First-principles data

## monoclinic Al2InAs3 in Cc
r²SCANh results
cell volume per atom: 24.4 Å3/atom

## rhombohedral Sc2SiTe in R-3m
HSE06 results
cell volume per atom: 23.0 Å3/atom

## cubic VCs2Cl6 in Fm-3m
r2SCAN results
cell volume per atom: 30.4 Å3/atom

## tetragonal Al2SiSe in I-42d
r²SCANh results
cell volume per atom: 23.3 Å3/atom

## monoclinic SnCdCu2Se2S2 in C2
r²SCAN+rVV10 results
cell volume per atom: 22.5 Å3/atom

## tetragonal Tb2EuS4 in I-42d
r2SCAN results
cell volume per atom: 21.6 Å3/atom

## rhombohedral LuTlTe2 in R-3m
r²SCAN+rVV10 results
cell volume per atom: 33.0 Å3/atom

## La6MoO12 in R-3
HSE06 results
cell volume per atom: 15.9 Å3/atom

## tetragonal Al2CuAgS4 in I-42m
rev-vdW-DF2 results
cell volume per atom: 19.8 Å3/atom

## monoclinic NiTa2Se7 in C2/m
r²SCAN+rVV10 results
cell volume per atom: 21.6 Å3/atom

## cubic Ga2Ir in Fm-3m
r²SCAN+rVV10 results
cell volume per atom: 16.8 Å3/atom
measured: Ga2Ir (Cmcm): volume 15.32 Å³/atom (diffraction)

## Hf7Rh3 in P4/mmm
r2SCAN results
cell volume per atom: 18.9 Å3/atom

## tetragonal Pd6PaLi in P4/mmm
r2SCAN results
cell volume per atom: 16.0 Å3/atom

## tetragonal Ta5Si3
r2SCAN results
cell volume per atom: 15.8 Å3/atom
measured: volume 15.44 Å³/atom (diffraction)

## Li2CuSn in Fm-3m
r2SCAN results
cell volume per atom: 15.2 Å3/atom
measured: Li2CuSn (F-43m): volume 15.49 Å³/atom (diffraction)

## monoclinic Mg3SeS2 in Cc
r2SCAN results
cell volume per atom: 23.8 Å3/atom